Calculated properties

Q: What does r²SCAN give for SrLa2ZrO6 (R3)?
A: The average vibrational frequency of the strontium atoms is 155 1/cm, the average vibrational frequency of the lanthanum atoms is 131 1/cm, the average vibrational frequency of the zirconium atoms is 224 1/cm and the average vibrational frequency of the oxygen atoms is 360 1/cm.

Q: What does r2SCAN+U give for AgFeV2O7 (P-1, #2)?
A: The mean atomic volume is 13 Å³/atom.
In experiments on it, the volume is 12.93 Å³/atom (293 K, diffraction).

Task: estimate the r2SCAN+SOC result for Sc2Te3 (C2/m) (remark: The undoped crystal's own electrons and holes change the coefficient by 10 μV/K or more up to 10¹⁹ per cm³ at 300 K, up to 10²⁰ at 600 K and up to 10²⁰ at 900 K, and the second set's often at heavier doping and lower temperature too. Those values, of which some even have their sign reversed, hang on the overlap, and on giving electrons and holes the same relaxation time. r2SCAN can close a real gap. HSE06 gives these bands a gap of 0.22 eV).
Answer: undoped Seebeck coefficient along the third-best conducting direction at 300 K -7 uV/K, undoped Seebeck coefficient along the third-best conducting direction at 600 K -15 uV/K and undoped Seebeck coefficient along the third-best conducting direction at 900 K -17 uV/K

Q: What does r2SCAN+rVV10 give for Ba2MnSe3 (Pnma, #62)?
A: The one-dimensional r.m.s. amplitude of vibration of barium atoms at 0 K is 0.040 angstrom, the one-dimensional r.m.s. amplitude of vibration of manganese atoms at 0 K is 0.048 angstrom and the one-dimensional r.m.s. amplitude of vibration of selenium atoms at 0 K is 0.045 angstrom.

Q: What does r2SCAN+U give for V2Si4O11 (P-1)?
A: The net magnetization is 0.0 Bohr magnetons per atom.

Q: What does r2SCAN+U give for MnZrSnO6 (P42nm) (at 600 K)?
A: The ω at 50% κph accumulation is 88 1/cm and the ω at 90% κph accumulation is 232 1/cm.

Task: estimate the HSE06+SOC result for conduction electrons in KC3O4N3 (C2/m, #12).
Answer: S at carrier concentration 1e+18 cm⁻³ and T = 300 K -567 uV/K, S at carrier concentration 1e+19 cm⁻³ and T = 300 K -370 uV/K, S at carrier concentration 1e+20 cm⁻³ and T = 300 K -184 uV/K and S at carrier concentration 1e+21 cm⁻³ and T = 300 K -58 uV/K

Q: What does r²SCAN give for Ca9In3O2 (C2/m, #12)?
A: The high-frequency edge of the phonon DOS is 389 1/cm, the average phonon frequency is 162 1/cm, the Debye temperature ΘD based on the mean phonon frequency ⟨ω⟩ is 311 K, the largest frequency gap in the phonon band structure is 43 1/cm, the phonon zero-point energy EZP is 30.2 meV/atom and the constant-volume specific heat capacity at 298 K is 0.445 kJ/(kg K).